Simulation summary

Tersoff (force field) predicts that 24R-SiC (space group R3m) (+1.5% biaxial strain in the (0001) plane) has a volume of 10.4 Å³/atom. Experimentally, unstrained SiC (24-layer polytype, R3m) has a volume of 10.37 Å³/atom (diffraction).